Formula	Symmetry	System	measured	Method	Remark	Result
monoclinic LiAuI4	P21/c	-	-	r2SCAN+rVV10	-	formation energy from the elements -0.50 eV atom⁻¹
Li3LaP2	P-3m1	(0001) surface	-	r2SCAN	-	ionization potential (IP) 3.34 eV
cubic Rh2TaGa	Fm-3m	-	-	r2SCAN	-	formation energy from the elements -0.59 eV atom⁻¹
trigonal RbAu3Se2	P-3m1	-	-	r2SCANh	-	calculated band-gap energy 2.34 eV
rhombohedral MgHfO3 (magnesium hafnate)	R3c	-	-	HSE06	-	calculated lowest direct bandgap 6.94 eV; calculated band gap with SOC 6.90 eV
monoclinic Sc30Ta6(CN)N35	Cm	NM calculation	-	r2SCAN	-	volume 11.1 Å³ per atom
orthorhombic Sc15RhMo8O48	Fmm2	-	-	r2SCAN	-	net spin moment 0.00 μ_B/atom
kawazulite (Bi2Te2Se)	-	-	-	r2SCAN+rVV10	-	calculated offset of the lowest direct gap above the band gap E_g in a free-standing single layer 0.31 eV; monolayer ionization potential 5.65 eV; vacuum level difference across the freestanding monolayer 0.00 eV; calculated band gap increase from bulk to freestanding monolayer 0.62 eV; areal magnetization of an isolated monolayer 0 μB per nm²
monoclinic Y2IrGe2	C2/m	-	-	HSE06	-	formation energy from the elements -1.05 eV atom⁻¹
rhombohedral Ag8Ga7CrO16 (01-18) surface	R-3m	-	-	r2SCAN	may be polar	surface formation energy 1.35 J m-2
cubic Sc4Sb3 (110) surface	I-43d	-	-	r2SCAN+rVV10	-	surface formation energy 1.22 J m-2
ZnSiO3	Cmme	-	-	HSE06 (on a learned potential's structures, which DFT didn't relax again where its forces were small, with any size correction from that potential's own relaxations, and in HSE06's lattice)	-	HSE06 migration barrier of interstitial Cu along the lowest-energy path 0.169 eV
tetragonal Zr3Zn5	P4/mmm	-	-	r2SCAN+rVV10	-	Wulff-shape surface energy Σγ_hkl A_hkl/ΣA_hkl 1.719 J m-2; relative area of the most exposed facet family in the Wulff construction 31 %; flatness of the equilibrium crystal shape 1.14; elongation of the equilibrium crystal habit 1; ECS sphericity 0.94; formation energy ΔE_f for a 5 nm crystallite 0.001 eV atom⁻¹
orthorhombic RbCdBr3 (rubidium cadmium bromide)	Pnma	(101) facet	-	r2SCAN+rVV10	-	ionization potential (IP) 6.37 eV
hexagonal Li3LaPd2	P6/mmm	-	-	r2SCAN	-	formation energy from the elements -0.43 eV atom⁻¹
monoclinic Ca6Ge2O	P21/c	-	-	QSGW with the vertex	-	quasiparticle band gap from QSGW including vertex corrections 1.05 eV; vertex-corrected QSGW direct band gap 1.32 eV
orthorhombic In24V7AsO56	Fmm2	-	-	r2SCAN	-	density 6.46 g cm⁻³; decomposition energy (negative if stable) 60 meV atom⁻¹; cohesion energy 4.85 eV atom⁻¹
hexagonal HfVB4	P6/mmm	-	-	r2SCAN	-	net spin moment 0.00 μ_B/atom
monoclinic Ta6W3Ru (10-2) surface	P21/m	-	-	r2SCAN	on (10−2), with the saddle 0.54 eV below the gas	energy barrier for dissociating gaseous H2O on the surface (r²SCAN) 0.00 eV
monoclinic Rh4GaSi3	Pm	-	-	r2SCAN	-	average energy of a set of vacancies 1.71 eV
tetragonal ScZr2In	P4/mmm	-	-	r2SCAN	-	bulk modulus B_0 85 GPa
tetragonal ZnIn2SnSb4	I-4	-	-	r2SCAN+rVV10	-	Wulff-shape surface energy Σγ_hkl A_hkl/ΣA_hkl 0.63 J m-2; relative area of the most exposed facet family in the Wulff construction 39 %; flatness of the equilibrium crystal shape 1; elongation of the equilibrium crystal habit 1.01; ECS sphericity 0.96; formation energy ΔE_f for a 5 nm crystallite 0.023 eV atom⁻¹
hexagonal NaBeAs	P63/mmc	-	volume 18.85 Å³/atom (diffraction)	r2SCAN+rVV10	-	volume 18.3 Å³ per atom
MgMnGe	P4/nmm	(001) surface	-	r2SCAN	on (001), N next to Mg, H to Ge	dissociation barrier of adsorbed NH3 (r2SCAN) 1.35 eV; energy barrier for dissociating gaseous NH3 on the surface (r²SCAN) 0.32 eV; r²SCAN co-adsorption energy of adjacent NH3 fragments 0.24 eV; r2SCAN transition-state energy for NH3 dissociation 0.324 eV
monoclinic Cu2ZnSiTe3S (010) surface	Cm	-	-	the study of adsorption in HSE06+D4 (starting from r2SCAN's structures)	at this coverage	energy change on hydrogen adsorption using the HSE06 hybrid functional with Grimme's D4 dispersion 0.55 eV
ScGa7N8	Cm	(001) surface	-	r2SCAN+rVV10	-	surface formation energy 1.92 J m-2
monoclinic Pr7ScNb8O32	C2	-	-	r2SCAN	4f moments left out	net spin moment 0.00 μ_B/atom
trigonal CaTi2N3 (10-13) surface	P-3m1	-	-	r2SCAN	-	surface formation energy 1.38 J m-2
triclinic Ag6Cd2Sn	P-1	-	-	r2SCAN+rVV10	-	density 10.02 g cm⁻³; decomposition energy (negative if stable) 23 meV atom⁻¹; cohesion energy 2.82 eV atom⁻¹; electronic density of states at the Fermi level N(E_F) 0.27 per eV per atom
tetragonal BaAgTeF	P4/nmm	-	-	r2SCAN+rVV10	-	net spin moment 0.00 μ_B/atom
tetragonal Ti2SiAsTe2	P-4m2	-	-	r2SCAN	-	formation energy from the elements -0.70 eV atom⁻¹
Bi2Fe4O9	Pbam	-	-	r2SCAN+rVV10	-	elongation of the equilibrium crystal habit 1.19; flatness of the equilibrium crystal shape 1.02; relative area of the most exposed facet family in the Wulff construction 32 %; Wulff-shape surface energy Σγ_hkl A_hkl/ΣA_hkl 1.12 J m-2; formation energy ΔE_f for a 5 nm crystallite -1.472 eV atom⁻¹; ECS sphericity 0.945